According to PW91, NiSi2 (Fm-3m) (-1% biaxial strain in the (111) plane) has a density of states within about 0.2 eV of the Fermi level of 0.300 states/eV per atom and a mean Fermi velocity of 6.646 10⁵ m/s.

According to PET-MAD-S 1.6 (machine-learned potential), Au2InGaO4 (C2/m) (-1% uniaxial strain along [001]) has a volume of 13.3 Å³ per atom.

At the DFT-PBEsol level, a sheet of ScGe$_2$SbS$_5$ (under an in-plane biaxial strain of +1%) (remark: doubtful) shows an electron affinity of 5.74 eV.

According to PET-OMAD-S (machine-learned potential), Ag6GeCrS8 (Pm) (+2% biaxial strain in the (010) plane) has an energy relative to the unstrained cell of 3.800 meV/atom and a mean in-plane stress, positive in tension of 1.456 GPa.

According to PET-OMAD-S (machine-learned potential), SbGaSeTe2 (R3m) (remark: doubtful: it includes the strain energy of another functional's geometry) has a formation energy of -0.20 eV per atom.

At the BLYP level, Hf2AlTiC4 (Pmmm) (+1% uniaxial strain along [100]) shows a calculated band gap of 0.00 eV.

At the PBE+D3(BJ) level, MoSeTe (No. 160) shows a volume of 21.8 Å³ per atom.

According to DFT-PBE, Mg5ZnO6 (P31m) (at 5 GPa) has a calculated smallest direct gap of 3.170 eV.

At the DFT-PBE level, indium bismuthide (InBi) (No. 225) shows a volume of 31.9 Å³ per atom. As measured, InBi (P4/nmm) has a volume of 29.88 Å³/atom (diffraction).

According to DFT (LDA), cadmium chloride (CdCl$_2$) (No. 166) (under +1.5% shear between [0001] and [1$\bar{1}$00]) has a lowest optical phonon at the zone centre (negative if imaginary) of 143.3 cm⁻¹.

At the DFT-PBEsol level, ScGa2AlO6 (R3) shows a lattice constant a of 5.040 Å, a lattice constant c of 13.41 Å, a density of 5.189 g/cm³, a mean distance to the nearest neighbour of 1.924 Å, a shortest distance from Al to its first shell of neighbours of 1.893 Å and a longest distance from Al to its first shell of neighbours of 1.983 Å.

At the DFT-PBEsol level, Cd$_6$Se$_5$Te (No. 156) shows an elastic constant C44 of 11.89 GPa, a Poisson's ratio (Hill average) of 0.382, a longitudinal speed of sound in a polycrystal of 3.409 km/s, a transverse speed of sound in a polycrystal of 1.490 km/s and an elastic Debye temperature of 162.9 K.